Simulation summary

ZrO2 in Pbca
functional: DFT (r2SCAN)
computed smallest direct gap: 4.349 eV
expt.: ZrO2 (monoclinic, P21/c): smallest direct gap 5.3 eV (electron energy loss spectroscopy)

Ag3TlTiS4 in P-43m
functional: BEEF-vdW
volume: 27.5 A^3/atom